[MN12-SX] ordered Mg0.5Zn0.5O [Pmmn, no. 59], under biaxial strain of +1% in the (100) plane: calculated band gap = 4.23 eV [experiment: Mg0.5Zn0.5O (alloy, P63mc): band gap 4.5 eV (film)]
[SevenNet-0 (machine-learned potential)] GaAlB2Sb4 [Cm]: volume = 23.1 Å³ per atom
[PBEsol] MnPd5 [P-62m, no. 189], +6.75% shear, axes [1-100] and [11-20] (remark: not the ground state): lowest optical phonon at the zone centre (negative if imaginary) = 93.76 cm⁻¹
[r2SCAN+D3(BJ)] PtTe [R-3m]: lattice constant a = 3.956 Å, lattice constant c = 20.20 Å, density = 11.74 g/cm³, mean distance to the nearest neighbour = 2.598 Å, shortest distance from Pt to its first shell of neighbours = 2.598 Å, longest distance from Pt to its first shell of neighbours = 2.725 Å [experiment: a = 3.963, c = 19.98 Å (diffraction)]